First-principles data

[r²SCAN+U] niobium vanadium oxide NbVO₅ (#85): formation energy from the elements = -2.67 eV atom⁻¹
[r²SCAN] Ba4Ca2NdAgHf8O24 (P1) (remark: 4f moments left out): net magnetization = 0.00 μB per atom
[r²SCAN] KTP-type potassium germanyl phosphate: G = 62 GPa, Young modulus = 156 GPa
[HSE06] ZrGeO₄ (zirconium germanate) (#88): computed smallest valence-to-conduction band separation at the same k-point = 5.93 eV
[r²SCAN+U] CoGaB2O6 (C2/c): G = 175 GPa, Young modulus = 432 GPa
[r²SCAN] Mo₄Zn₅Ga₅ intermetallic (#65): formation energy from the elements = -0.09 eV atom⁻¹
[r²SCAN] barium strontium oxide Ba₄SrO₄ (#166): net magnetization = 0.00 μB per atom
[linear response in r²SCAN] ZrNb₆ intermetallic (#148): total EPC strength = 2.20 [measured: ZrNb6 (alloy, Im-3m): electron–phonon coupling constant = 0.92 (by McMillan's formula, McMillan formula from Tc and the Debye temperature)]
[r²SCAN, at 300 K with vibrations] platinum titanium oxide Pt₂TiO₆ (#136): r2SCAN volume at 300 K including vibrational effects = 10.83 Å3/atom
[HSE06] NaCa₂Mg₂V₃O₁₂ (#142): formation energy from the elements = -2.78 eV atom⁻¹
[r²SCAN] ordered Ga₁.₅Al₀.₅O₃ (#148): formation energy from the elements = -2.34 eV atom⁻¹
[r²SCAN+U] Ag₂Ni₂(TeO₃)₃ (#146): site magnetic moment (max.) = 1.72 μ_B, μ_0M_s = 0.00 T, E(lowest non-FM order) − E(FM) = -3 meV per magnetic atom
[HSE06] Y2O3 (R-3c): computed energy band gap = 6.10 eV [measured: Y2O3 (Ia-3): band gap = 5.6 eV (approximate value)]
[isotropic Eliashberg theory in r²SCAN] Mo₃GeB₄ (#187), spin-orbit: if heavy: superconducting critical temperature T_c (isotropic Migdal–Eliashberg, r2SCAN, with any spin–orbit coupling correction) = 6.4 K
[r²SCANh] nickel titanium oxide Ni₅Ti₃O₁₂ (#146) (remark: the magnetic order is undecided): site magnetic moment (max.) = 1.68 μ_B, μ_0M_s = 0.24 T, E(lowest non-FM order) − E(FM) = -2 meV per magnetic atom
[Boltzmann equation in PET-MAD, on a structure that the potential relaxed and DFT didn't] CuTa₂O₆ (copper(II) tantalate) (#47), temperature: 300: average κ_L at 300 K (MLIP, BTE) = 9.66 W/(m K), κ_L along the highest-κ_L direction (BTE, MLIP, 300 K) = 10.56 W/(m K), MLIP-BTE phonon thermal conductivity at 300 K, minimised over all directions = 9.04 W/(m K), ratio of maximum to minimum directional lattice thermal conductivity at 300 K from the Boltzmann transport equation with a machine learning interatomic potential = 1.17, average lattice thermal conductivity without isotope scattering at 300 K from the Boltzmann transport equation with a machine-learned interatomic potential = 9.68 W/(m K), average phonon linewidth as a percentage of frequency at 300 K from a BTE calculation with a machine learning potential (MLP) = 1.95 %
[r²SCAN] Na2CN2 (C2/m): static relative permittivity = 6.0
[a thermal average over PBEsol's bands (fitted to HSE06's, with spin-orbit coupling)] 2H-AuAlO₂, carriers: holes: HSE06 hole conductivity mass m*_cond = 0.824 m_e
[r²SCAN] Pb₄HfSn₂TeO₁₃ (#4): net magnetization = 0.00 μB per atom
[HSE06] ordered CdSe₀.₅S₀.₅ (#160), temperature: 300: BTE-predicted c-direction phonon thermal conductivity κ_ph at 300 K in HSE06 = 10.59 W/(m K)
[G0W0 from HSE06] potassium magnesium titanium silicide K₂MgTiSi₂ (#115), start: HSE06: minimum direct G0W0 band gap (HSE06 starting point) = 1.13 eV, minimum direct gap minus fundamental gap (G0W0 on HSE06) = 0.33 eV
[G0W0 from r²SCAN] HgAl2SnP4 (I-4), start: r²SCAN: lowest direct r2SCAN+G0W0 bandgap = 2.01 eV, difference between the direct and fundamental band gaps (G0W0 from r2SCAN) = 0.00 eV
[r²SCAN] neodymium bismuth hafnium oxide Nd₂BiHfO₄ (#123): formation energy from the elements = -3.06 eV atom⁻¹
[r²SCAN] Ag₂Cr₂O₇ (silver bichromate) (#2): volume per atom = 13.3 Å3/atom [measured: volume = 13.74 Å³/atom (diffraction)]